Within rVV10, sodium oxide (Fm3̄m) is found to have a lattice constant a of 5.552 Å. As measured, it has a = 5.56 Å (fcc, 298 K). Within DFT (PBE), vanadium (Im3̄m) is found to have a lattice constant a of 2.996 Å. In experiments on it, a = 3.03 Å (bcc). Within r2SCAN+rVV10, α-ThSi2-type lanthanum disilicide (I4₁/amd) is found to have a lattice constant a of 4.360 Å and a lattice constant c of 13.666 Å. As measured, LaSi2 (I41/amd) has a = 4.31, c = 13.8 Å (β, α-ThSi2 type). Pb7O4(BO3)Br3 (C2/c) was studied in MS2, where its lattice constant a equals 16.254 Å, its lattice constant b equals 8.926 Å, its lattice constant c equals 21.328 Å and its cell angle β equals 97.45 degrees. Within DFT (PBEsol), B11 AgZr (P4/nmm) is found to have a lattice constant a of 3.446 Å and a lattice constant c of 6.524 Å. Measurements on AgZr (P4/nmm) find a = 3.471, c = 6.603 Å (B11). Within revPBE, Na2O2 (P-62m) is found to have a lattice constant a of 6.382 Å and a lattice constant c of 4.598 Å. Experiment gives it a = 6.22, c = 4.47 Å (diffraction). Within PBE+D3, Mn₂SrAs₂ (P3̄m1) is found to have a lattice constant a of 4.151 Å and a lattice constant c of 7.183 Å. When Mn2SrAs2 (P-3m1) is measured, a = 4.29, c = 7.24 Å (trigonal, corrugated honeycomb Mn layers, single crystal, 5 K, single-crystal neutron diffraction). Pd2In3 (P-3m1) was studied in vdW-DF2, where its lattice constant a equals 4.821 Å and its lattice constant c equals 5.863 Å. Experiment gives Pd2In3 (P-3m1) a = 4.535, c = 5.512 Å (D5_13). OsGe2 (C2/m) was studied in rev-vdW-DF2, where its lattice constant a equals 9.060 Å, its lattice constant b equals 3.121 Å, its lattice constant c equals 7.724 Å and its cell angle β equals 119.20 degrees. fergusonite lanthanum niobate was studied in PBE0, where its lattice constant a equals 7.384 Å, its lattice constant b equals 11.560 Å, its lattice constant c equals 5.228 Å and its cell angle β equals 131.56 degrees. Experimentally, LaNbO4 (C2/c) has a = 7.358, b = 11.538, c = 5.213 Å (single crystal, single-crystal X-ray diffraction, on the paper's own axes). Within vdW-DF3-opt2, potassium hydride (Fm3̄m) is found to have a lattice constant a of 5.599 Å. Measurements on it find a = 5.71 Å (rock salt). rutile GeO2 (P42/mnm) was studied in vdW-DF-cx, where its lattice constant a equals 4.428 Å and its lattice constant c equals 2.889 Å. In the lab, it shows a = 4.396 Å (298 K, X-ray powder diffraction). magnetite (iron(II,III) oxide) was studied in PBE0, where its lattice constant a equals 8.413 Å. Experimentally, it has a = 8.394 Å (magnetite, natural mineral from schist). Within PBE+D3, Al₂₀V₂La (Fd3̄m) is found to have a lattice constant a of 14.401 Å. In the lab, it shows a = 14.622 Å (CeCr2Al20-type cubic, powder, 300 K, X-ray diffraction). Within r2SCAN meta-GGA, NaMgF3 (Pnma) is found to have a lattice constant a of 5.470 Å, a lattice constant b of 7.600 Å and a lattice constant c of 5.306 Å. Measurements on it find a = 5.481, b = 7.638, c = 5.332 Å (100 K, diffraction, on the paper's own axes). Within vdW-DF2, TaPbSe₂ (P6̄m2) is found to have a lattice constant a of 3.602 Å and a lattice constant c of 9.762 Å. When TaPbSe2 (P-6m2) is measured, a = 3.447, c = 9.353 Å (295 K, powder X-ray diffraction).